Computed values

Y3Sb2S in P-3m1
functional: GGA-PBEsol
resistivity at 300 K: 36.8 μΩ cm

RuPtAl2 in P4/mmm
functional: r²SCAN
resistivity at 300 K: 3.0 μΩ cm

Ti3C2Ge MAX phase, biaxially strained by +1.6% in the (0001) plane
functional: GGA-PBEsol
resistivity at 300 K: 15.9 μΩ cm
expt.: unstrained Ti3C2Ge (P63/mmc): resistivity 28.6 μΩ cm (ceramic)

CuGaAl in P4/nmm
functional: GGA-PBEsol
resistivity at 300 K: 5.8 μΩ cm

Cu5SnSb in P4/mmm
functional: r²SCAN
resistivity at 300 K: 9.5 μΩ cm

NbPt in P4/nmm, constrained to the WPt lattice
functional: GGA-PBEsol
resistivity at 300 K: 11.1 μΩ cm

VRh2Pt in P4/mmm
functional: r²SCAN
resistivity at 300 K: 19.2 μΩ cm

Zr6PtCu in Pm-3
functional: GGA-PBEsol
remark: doubtful
resistivity at 300 K: 83.8 μΩ cm

MgYGaGe2 in P3m1
functional: r²SCAN
remark: doubtful
resistivity at 300 K: 64.3 μΩ cm

YNi2B2C in I4/mmm, -1.2% biaxial strain in the (100) plane
functional: r²SCAN
resistivity at 300 K: 30.9 μΩ cm
expt.: unstrained YNi2B2C (I4/mmm): resistivity 50 μΩ cm (polycrystal, 300 K, four-probe)

ScIn3 in I4/mmm, constrained to the YIn3 lattice
functional: GGA-PBEsol
resistivity at 300 K: 20.4 μΩ cm

cubic lanthanum dihydride, biaxially strained by +2% in the (110) plane
functional: GGA-PBEsol
resistivity at 300 K: 17.0 μΩ cm
expt.: unstrained LaH2 (Fm-3m): resistivity 30 μΩ cm (295 K)

Y2PtCuAl4 in Amm2
functional: r²SCAN
resistivity at 300 K: 21.5 μΩ cm

W3Ti in Pm-3n
functional: GGA-PBEsol
resistivity at 300 K: 52.1 μΩ cm

Ta2W3Ti2 in R-3m
functional: GGA-PBEsol
resistivity at 300 K: 27.6 μΩ cm

RuIr2 in Cmcm, on the lattice of RuCu2
functional: GGA-PBEsol
resistivity at 300 K: 5.4 μΩ cm

HfZnAl2 in P4/mmm
functional: GGA-PBEsol
resistivity at 300 K: 6.3 μΩ cm

AuCu4In in F-43m
functional: r²SCAN
resistivity at 300 K: 9.9 μΩ cm

fluorite-type cobalt disilicide in Fm-3m, biaxially strained by -1% in the (111) plane
functional: r²SCAN
resistivity at 300 K: 8.7 μΩ cm
expt.: unstrained CoSi2 (Fm-3m): resistivity 15 μΩ cm (single crystal, 298 K, high residual resistivity from defects)

LaRu2SiP in I4mm
functional: GGA-PBEsol
resistivity at 300 K: 21.9 μΩ cm

titanium monoselenide in Pnma
functional: r²SCAN
remark: doubtful
resistivity at 300 K: 70.7 μΩ cm

YAlGe in P-62m
functional: GGA-PBEsol
remark: doubtful
resistivity at 300 K: 103.3 μΩ cm

CaLaZn4 in F-43m
functional: r²SCAN
resistivity at 300 K: 32.3 μΩ cm

ordered Pd2Ge0.5Si0.5 in P4mm
functional: r²SCAN
resistivity at 300 K: 27.2 μΩ cm